Calculated properties

ZrTaNb₂N₄ (zirconium tantalum niobium nitride) (No. 156)
functional: LAK
computed electronic band gap: 0.00 eV

intermetallic Fe₂CoPt₃Ni₂ (No. 25), +1% equibiaxial strain in (001)
functional: MACE-MPA-0 (machine-learned potential)
V/N: 13.3 Å^3/atom

Cu3Au-type TaIr₃, +1.5% equibiaxial strain in (001)
functional: PBEsol
frequency of the lowest Γ-point optical mode (negative values denote imaginary frequencies): 117.0 cm⁻¹

SnSSe, sheet
functional: LDA
remark: doubtful
ionization potential: 6.01 eV

WNb2C3 (P-3m1), at 2.5 GPa
functional: CHGNet 0.3.0 (machine-learned potential)
V/N: 11.0 Å^3/atom

D022 VAl₃
functional: PW91
remark: doubtful
electronic DOS in a window of about ±0.2 eV centered on the Fermi energy: 0.206 states/eV per atom

Fe (No. 139), +2.4% equibiaxial strain in (001)
functional: PBE
lattice parameter a: 2.475 angstrom
lattice parameter c: 3.619 angstrom
density: 8.365 g/cc
nearest-neighbor distance averaged over all atoms: 2.475 angstrom
min. Fe–1NN distance: 2.475 angstrom
largest Fe–ligand distance in the first coordination shell: 2.517 angstrom
experiment: unstrained Fe (α bcc, Im-3m): density 7.9 g/cm³

3R-GaSe, +1.5% equibiaxial strain in (0001)
functional: LDA
computed minimum vertical band gap: 0.351 eV
experiment: unstrained GaSe (R3m): band gap 2.01 eV (295 K, photoluminescence peak)

GeSi₃ (No. 115)
functional: GFN1-xTB (tight binding)
stiffness matrix element C44: 52.02 GPa

Sn₄S₆SeTe (No. 156)
functional: rev-vdW-DF2
electronic DOS in a window of about ±0.4 eV centered on the Fermi energy: 0.380 states/eV per atom

Ge₂SSe₃, sheet
functional: PBE
heat of formation: -0.14 eV per atom

MoTe₂ (molybdenum telluride), sheet, isotropic in-plane strain of -1%
functional: Stillinger-Weber (force field)
remark: without LO-TO splitting
ω_max(Γ): 330 cm⁻¹

Sr₆Gd₂In₄O₁₅ (strontium gadolinium indium oxide) (No. 5)
functional: PBE+U
maximum local spin moment: 6.840 Bohr magnetons

GaSb (gallium antimonide), under uniaxial strain of +3% in the [111] direction, other dimensions fixed
functional: PET-OMAD-S (machine-learned potential)
remark: without LO-TO splitting
ω_max(Γ): 208 cm⁻¹
experiment: unstrained GaSb (zinc blende, F-43m): highest zone-centre phonon 225.6 cm⁻¹ (Raman scattering)

marcasite-type RuAs2 (Pnnm)
functional: PET-MAD-S 1.6+D3(BJ) (machine-learned potential)
remark: without LO-TO splitting
ω_max(Γ): 313 cm⁻¹

MgSnO₃ (magnesium tin oxide) (No. 140)
functional: SevenNet-0 (machine-learned potential)
V/N: 12.2 Å^3/atom

intermetallic Au₂AgSn (No. 187)
functional: PBE
electronic DOS in a window of about ±0.2 eV centered on the Fermi energy: 0.518 states/eV per atom
average electron speed at the Fermi level: 7.587 10⁵ m/s

zinc-blende GaN (No. 216)
functional: HSE06@PBE
computed electronic band gap: 2.74 eV
experiment: band gap 3.3 eV (zincblende, 0 K)

L12 Pd3Fe (Pm-3m)
functional: SevenNet-0 (machine-learned potential)
V/N: 14.8 Å^3/atom

rutile-type SiO₂
functional: rSCAN
remark: doubtful: it includes the strain energy of another functional's geometry
heat of formation: -2.83 eV per atom
experiment: formation enthalpy -874.4 kJ/mol, or -3.0207 eV/atom (stishovite, 298 K)

intermetallic NaGa₄ (No. 139), -3.6% equibiaxial strain in (001)
functional: r2SCAN
computed electronic band gap: 0.00 eV

1T-SnSe2 (P-3m1), +1.5% uniaxial strain along [11-20], other dimensions held
functional: LDA
E_strain: 1.827 meV atom⁻¹
stress along the uniaxial loading direction (positive for tension): 1.568 GPa

V₂SO₆ (No. 136)
functional: PBE+U
lattice parameter a: 4.509 angstrom
lattice parameter c: 9.035 angstrom

Pb₂HgTe₃ (lead mercury telluride) (No. 71)
functional: PBEsol
remark: doubtful
electronic DOS in a window of about ±0.2 eV centered on the Fermi energy: 0.268 states/eV per atom

Mo₂CoNiP₂ (molybdenum cobalt nickel phosphide) (No. 189), -1% equibiaxial strain in (0001)
functional: MACE-MPA-0 (machine-learned potential)
E_strain: 2.514 meV atom⁻¹
avg. in-plane stress (+ = tension): -3.414 GPa

intermetallic Al₃In (No. 139), +2% biaxial strain parallel to (001), zero out-of-plane strain
functional: PBEsol
computed electronic band gap: 0.00 eV

L12-ordered Fe₃Pt
functional: r2SCAN+rVV10
electronic DOS in a window of about ±0.2 eV centered on the Fermi energy: 0.966 states/eV per atom
spin polarization around the Fermi energy: -74.73 %
maximum local spin moment: 3.060 Bohr magnetons
experiment: ordered moment 2.7 μB (for Fe)

Rb₂PtF₆ (rubidium platinum fluoride) (No. 164), applied [11-20]–[1-100] shear of +0.75%
functional: rVV10
computed electronic band gap: 2.57 eV

monoclinic AlNbO₄, [001] axis strained uniaxially by -1%
functional: PBEsol
remark: doubtful
average electron effective mass: 1.31 m₀

intermetallic Co₂AlCu (No. 187)
functional: MACE-MPA-0 (machine-learned potential)
V/N: 11.7 Å^3/atom

RbLi₂BaSe₄ (rubidium lithium barium selenide) (No. 107)
functional: r2SCAN
remark: doubtful: it includes the strain energy of another functional's geometry
heat of formation: -1.33 eV per atom

Fe2Pt3Ni3 (Cmmm)
functional: PBE
largest Pt–ligand distance in the first coordination shell: 2.695 angstrom